First-principles data

rock-salt sodium bromide / PBEsol / polycrystalline longitudinal sound velocity 3.392 km s⁻¹ / transverse acoustic velocity v_T in polycrystalline form 1.926 km s⁻¹ / θ_D^el 214.8 K [expt.: longitudinal speed of sound = 3.33 km/s (298 K), transverse speed of sound = 1.885 km/s (298 K), Debye temperature = 224 K (calorimetric, from low-temperature T^3 dependence)]
NaCl-type lithium hydride, at 5 GPa / PBE / mean atomic volume 7.3 A^3/atom [expt.: LiH (Fm-3m) at ambient pressure: volume = 8.45 Å³/atom (diffraction)]
fluorite cadmium(II) fluoride, +1.6% equibiaxial strain in (001) / MS2 (remark: doubtful) / harmonic mean of the directional hole effective masses 2.721 mₑ
InGaN2 (space group P3m1) / HSE06 / calculated minimum direct band gap 1.454 eV [expt.: In0.5Ga0.5N (alloy, wurtzite, P63mc): band gap = 1.75 eV (film, 295 K, optical absorption)]
KLiSe (space group No. 129), -0.75% equibiaxial strain in (110) / PBEsol (remark: without LO-TO splitting) / maximum zone-center phonon frequency (no LO-TO splitting) 378 cm-1
zinc-blende carborundum, uniaxial [110] strain of -1% / GW (G₀W₀@PBE) / calculated minimum direct band gap 5.530 eV [expt.: unstrained SiC (cubic, F-43m): smallest direct gap = 6.0 eV (300 K)]
Au2InSn (space group No. 187) / r2SCAN / lowest optical phonon frequency at Γ (imaginary shown as negative) 52.77 cm-1 / phonon contribution to the basal-plane electrical resistivity at 300 K 10.56 micro-ohm cm / ρ_c (phonon-limited, 300 K) 17.67 micro-ohm cm / electron-phonon mass enhancement parameter λ 0.481 / electronic mean free path ℓ at 300 K 10.66 nm
zinc-blende ZnS, +1.2% equibiaxial strain in (001) / r2SCAN / mean atomic volume 19.7 A^3/atom [expt.: unstrained ZnS (F-43m): volume = 20.51 Å³/atom (diffraction)]